Calculated properties

O3-type NaCrS2 was studied in DFT (PBEsol), where its calculated width of the largest electronic gap close to EF equals 0.873 eV and its calculated E_gap (HOMO-LUMO) equals 0.873 eV. Within vdW-DF2, the (110) surface plane of B2 CoTi in Pm-3m (d_slab = 10.5 Å) (remark: doubtful: it includes the strain energy of another functional's geometry) is found to have a surface energy per unit area of 1.7 J/m². SrCaZr2Nb4O16 in C2 was studied in MACE-MPA-0 (machine-learned potential), where its atomic volume equals 13 Å³ per atom. The (100) surface plane of Ba-Zn-Ga compound BaZn2Ga2 in P4/nmm (d_slab = 4.5 Å) was studied in DFT (PBE), where its DOS near EF (about ±0.2 eV) equals 0.604 states/eV per atom. Ba-I was studied in DFT (r2SCAN), where its ν_VRH equals 0.213, its longitudinal sound velocity vl (polycrystalline) equals 2.177 km s⁻¹, its transverse wave speed cT in a polycrystalline solid equals 1.314 km s⁻¹ and its elastic-constant Debye temperature TD equals 107.6 K. As measured, it has a Poisson's ratio of 0.28 (bcc, polycrystal, derived from measured elastic moduli), a longitudinal speed of sound of 2080 m/s, or 2.08 km/s (295 K), a transverse speed of sound of 1160 m/s (W type (bcc)) and a Debye temperature of 110 K (compiled low-temperature limit). Ca2PbO4 (calcium lead oxide) in Pbam was studied in r²SCAN+rVV10, where its G_VRH equals 60.48 GPa, its polycrystalline Young's modulus (Hill) equals 155.6 GPa, its ν_VRH equals 0.287, its longitudinal sound velocity vl (polycrystalline) equals 5.755 km s⁻¹, its transverse wave speed cT in a polycrystalline solid equals 3.147 km s⁻¹ and its elastic-constant Debye temperature TD equals 437.2 K. Si4SnGe3 in P-43m was studied in GFN1-xTB (tight binding), where its atomic volume equals 24 Å³ per atom. W2Se3Te in C2/m was studied in r²SCAN+D3(BJ), where its atomic volume equals 22 Å³ per atom. The (11-20) surface plane of GaAlN2 (gallium aluminum nitride) in P3m1 (d_slab = 7.9 Å) was studied in DFT (LDA) (remark: doubtful: it includes the strain energy of another functional's geometry), where its surface energy per unit area equals 2.3 J/m². Cu3NbSe2S2 in Cmm2 was studied in r²SCAN+D3(BJ)-ATM, where its orientationally averaged effective hole mass (harmonic average) equals 0.661 m_e, its highest zone-center phonon frequency of the computed cell equals 423.4 cm⁻¹ and its mixing enthalpy with respect to P-43m Cu3NbS4 and P-43m Cu3NbSe4 equals -3.283 meV/atom. The (11-20) surface plane of Ga3P2As in P3m1 (d_slab = 3.9 Å) was studied in HSE06@PBE, where its ionization potential equals 5.9 eV. Within SevenNet-l3i5+D3(BJ) (machine-learned potential), the (11-20) surface plane of MgZnO2 (magnesium zinc oxide) in R-3m (d_slab = 9.0 Å) is found to have a surface energy per unit area of 2.1 J/m². Within revPBE+D3, a Sb atom occupying a Ge lattice site (Sb_Ge) (site 1 of 2) in SnGeC2 in P3m1 (with 25% antimony) (remark: doubtful) is found to have a net spin magnetization integrated over the cell of 0.156 μB and a maximum spin magnetic moment on a single atom of 0.064 μB. Within DFT (PBEsol), neutral H in an interstitial position (H_i) in WMoSe2Te2 in P3m1 (24-atom cell, chemical potentials of the pure elements) (remark: doubtful: it includes the strain energy of another functional's geometry) is found to have an energy of formation of 0.7 eV. Within r²SCAN+D3(BJ)-ATM, the (100) surface plane of ZrAgZnC2 (zirconium silver zinc carbide) in I-4m2 (d_slab = 4.1 Å) is found to have a surface energy per unit area of 1.1 J/m². HfTi5N6 (hafnium titanium nitride) in P2/m was studied in LAK, where its DOS near EF (about ±0.4 eV) equals 0.394 states/eV per atom. The (110) surface of 3C-SiC in F-43m (20.1 Å film, hydrogen-capped) was studied in DFT (PBE), where its electron affinity χ equals 3.5 eV. Within DFT (PBE), YAlO3 (yttrium aluminum oxide) in R32 is found to have a calculated width of the largest electronic gap close to EF of 4.268 eV and a calculated E_gap (HOMO-LUMO) of 4.268 eV. KC in Immm was studied in DFT (PBEsol), where its calculated bandgap energy equals 3.2 eV. Within DFT (PBEsol), the (111) surface of L12 TaCo3 in Pm-3m (4.1 Å film) is found to have a surface energy per unit area of 3.0 J/m². Within DFT (PBEsol), In3Al2NAs4 in R3m is found to have a lowest zone-center optical phonon frequency (negative if imaginary) of 30.95 cm⁻¹. PbNbO3 (lead niobium oxide) in Pm-3m was studied in DFT (LDA), where its DOS near EF (about ±0.4 eV) equals 0.375 states/eV per atom, its G_VRH equals 44.39 GPa, its polycrystalline Young's modulus (Hill) equals 124.5 GPa, its C11 equals 392.6 GPa, its C12 equals 124.3 GPa and its C44 equals 16.40 GPa. Within DFT (PBE), a neutral C interstitial (C_i) in SnSi4C5 in P3m1 (supercell size: 30 atoms) is found to have a net spin magnetization integrated over the cell of 2 μB and a maximum spin magnetic moment on a single atom of 0.369 μB. Within DFT (PBE), the neutral Sb vacancy (V_Sb) in marcasite-type RuSb2 in Pnnm (Sb-rich chemical potentials, 24 atoms per supercell, biaxial ε∥ = -2.4% in (001)) is found to have an energy of formation of 2.9 eV. KNa2Cl3 (potassium sodium chloride) in Immm was studied in WC, where its atomic volume equals 25 Å³ per atom. YScN2 in P4/mmm was studied in SevenNet-l3i5 (machine-learned potential) (remark: without LO-TO splitting), where its ω_max(Γ) equals 506 cm⁻¹. Within DFT (PBE), a Pb atom occupying an Al lattice site (Pb_Al) in AlVO4 (aluminum vanadium oxide) in I-4m2 (1-in-5 replacement) is found to have a unit-cell parameter a of 3.665 Å, a lattice constant c of 10.28 Å and a relative change in volume per atom of 10.30 %. Within DFT (PBE), InGaTe2 in I222 is found to have a crystallographic density Dx of 5.850 g/cc, an average nearest-neighbor distance of 2.911 Å, a unit-cell parameter a of 7.006 Å, a unit-cell parameter b of 8.395 Å, a lattice constant c of 8.490 Å and an average distance from In to its 4 nearest neighbors of 3.183 Å. Within DFT (LDA), the (101) surface plane of CeFe2Si2 (cerium iron silicide) in I4/mmm (d_slab = 3.6 Å) (remark: doubtful) is found to have an average nearest-neighbor distance of 2.304 Å, a slab thickness between the outermost nuclei of 2.877 Å and a shortest nearest-neighbor distance of 2.196 Å. The (010) surface of WGeSi in Cmcm (12.1 Å film) was studied in DFT (PBE) (remark: doubtful), where its work function φ equals 4.2 eV. A sheet of W4MoS10 in Cm (2 layers) was studied in vdW-DF2 (remark: doubtful), where its ionization potential equals 5.6 eV. Within DFT (PBEsol), In3Al2P3As2 in Cm is found to have a me* of 0.08 m_e.